First-principles data

crystal, symmetry, case, method, volume [Å³/atom], measured
ZnAl2P2I2, P1, -, PET-MAD-S 1.6 (machine-learned potential), 27.5, -
ordered GaSb0.75As0.25, R3m, -, DFT (PBE), 29.0, -
zinc-blende cadmium telluride, F-43m, [111] axis strained uniaxially by -0.5%, r2SCAN+SOC, 35.2, unstrained CdTe (F-43m): volume 34.01 Å³/atom (diffraction)
ordered SbTe0.5Se0.5, P3m1, "(0001) biaxial strain, ε = +1%", PBE+D3(BJ), 29.0, -
Sr2Ga3Al5, P2, -, PBE+D3(BJ), 21.2, -
Mg9Er2Mn4Pb8, Cm, -, DFT (PBE), 24.9, -
Rb2Cu2Cl3Br3, Cm, [100] axis strained uniaxially by +2%, DFT (PBEsol), 25.9, -
NbTaCSi, R3m, -, DFT (PBEsol), 13.9, -
YScN2, P4/mmm, [100] axis strained uniaxially by -3%, DFT (PBEsol), 12.6, -
Mg2CdZn2Te5, Imm2, "(010) biaxial strain, ε = +0.75%", r2SCAN meta-GGA, 32.2, -
TiWO5, I4mm, -, DFT (PBEsol), 17.3, -
Hg3Bi2S2Cl8, C2/m, -, MACE-MPA-0+D3(BJ) (machine-learned potential), 26.8, "volume 26.40 Å³/atom (293 K, diffraction)"
ordered Hf0.25Zr0.75C, P4/mmm, -, DFT (PBEsol), 12.6, -
Na4Zn4AsP3, P-43m, -, r2SCAN meta-GGA, 19.1, -
antiperovskite Ca3SnO, -, -, MACE-MPA-0 (machine-learned potential), 23.1, volume 22.59 Å³/atom (diffraction)
rhombohedral aluminum trifluoride, -, -, DFT (PBE), 11.6, volume 10.92 Å³/atom (diffraction)